Computed values

Within PET-MAD-S 1.6 (machine-learned potential), ZrAl3-type Pd3In (space group #139) (+1% equibiaxial strain in (100)) is found to have a mean atomic volume of 16.1 A^3/atom.

monoclinic Zn2SSe (space group #5) was studied in MS1, where its mean atomic volume equals 21.3 A^3/atom.

SrMgAgSn2 (space group I-4m2) (-3% uniaxial strain along [001]) was studied in OFR2, where its mean atomic volume equals 25.5 A^3/atom.

Mg2Cd2HgTe5 (space group R3m) (-1.2% biaxial strain in the (0001) plane) was studied in r2SCAN meta-GGA, where its mean atomic volume equals 34.2 A^3/atom.

monoclinic CsKAuP (space group #11) was studied in r2SCAN meta-GGA, where its mean atomic volume equals 31.8 A^3/atom.

wurtzite indium antimonide (space group #186) was studied in rev-vdW-DF2, where its mean atomic volume equals 36.7 A^3/atom. Experiment gives InSb (F-43m) a volume of 34.12 Å³/atom (diffraction).

Within HSE06 hybrid DFT, Cs2CdS2 (space group Ibam) is found to have a mean atomic volume of 35.5 A^3/atom.

BaGa4Zn3 (space group P4/mmm) was studied in HSE06 hybrid DFT, where its mean atomic volume equals 20.9 A^3/atom.

monoclinic Ta5W (space group #12) was studied in optPBE-vdW, where its mean atomic volume equals 18.0 A^3/atom.

monoclinic Ga3TeSe2 (space group #8) (+0.5% equibiaxial strain in (001)) was studied in PET-OMAD-S+D3(BJ) (machine-learned potential), where its mean atomic volume equals 24.8 A^3/atom.

Within r2SCAN meta-GGA, rhombohedral Pd5Sn (space group #155) is found to have a mean atomic volume of 15.6 A^3/atom.

HfTiNb8 (space group Cmmm) (+1.5% biaxial strain in the (010) plane) was studied in r2SCAN meta-GGA, where its mean atomic volume equals 18.4 A^3/atom.

monoclinic C2H6Zn (space group #14) (1.5 GPa) was studied in r2SCAN+D3(BJ), where its mean atomic volume equals 8.3 A^3/atom.

Within PET-OMat-S+D3(BJ) (machine-learned potential), trigonal Cd3Ga3Te2SeI3 (space group #157) is found to have a mean atomic volume of 31.9 A^3/atom.

Within r2SCAN meta-GGA, MgIn2Se4 (space group I422) is found to have a mean atomic volume of 26.5 A^3/atom.

rhombohedral Sb2Se2Te (space group #166) (uniaxially strained by -1% along [11-20]) was studied in rVV10, where its mean atomic volume equals 29.9 A^3/atom. When unstrained Sb2Se2Te (R3m) is measured, the volume is 28.79 Å³/atom (diffraction).

orthorhombic ZrMoS4 (space group #59) was studied in r2SCAN+D3(BJ), where its mean atomic volume equals 19.9 A^3/atom.

Sr4As2ClBr (space group P2/m) was studied in DFT (PBEsol), where its mean atomic volume equals 31.1 A^3/atom.

orthorhombic SrCaRh4Sn4 (space group #65) (uniaxially strained by -1.5% along [001]) was studied in HSE12s, where its mean atomic volume equals 21.8 A^3/atom.

ZnSe (space group P6222) was studied in rVV10, where its mean atomic volume equals 21.7 A^3/atom. In experiments on ZnSe (F-43m), the volume is 22.55 Å³/atom (diffraction).

Ti4Ni3 (space group P6/mmm) was studied in DFT (PBEsol), where its mean atomic volume equals 13.3 A^3/atom.

orthorhombic CoNiAgIr (space group #25) (uniaxially strained by +1% along [010]) was studied in r2SCAN meta-GGA, where its mean atomic volume equals 13.7 A^3/atom.

tetragonal RuRh2Al3 (space group #123) was studied in TPSS, where its mean atomic volume equals 13.3 A^3/atom.

Within PET-OMat-S (machine-learned potential), monoclinic Co4Ir2Ni3 (space group #12) is found to have a mean atomic volume of 11.7 A^3/atom.